NbTiO₄ in Cmmm; SevenNet-l3i5 (machine-learned potential); volume: 11.5 Å³/atom
Sr₂Cs₂BrCl₅ in I4/mmm; r2SCAN; volume: 37.4 Å³/atom
1T-HfSe₂ in P3̄m1; LDA; volume: 23.2 Å³/atom
Al₄CdZnO₈ in F4̄3m; MACE-MPA-0 (machine-learned potential); volume: 10.3 Å³/atom
BiSb3Se3Te3 in R3m, -1.6% uniaxial strain along [100]; PBE+D3(BJ); volume: 29.1 Å³/atom
cubic Laves phase V₂Hf; r2SCAN+SOC; volume: 16.1 Å³/atom [experiment: volume 16.80 Å³/atom (diffraction)]
Sn₂Ge₃Si₃ in Cm, +2.4% strain applied along the [100] axis; GFN1-xTB (tight binding); volume: 25.3 Å³/atom
CrMo₃CN₃ in Pm, 6 GPa; PET-MAD-S 1.6 (machine-learned potential); volume: 9.5 Å³/atom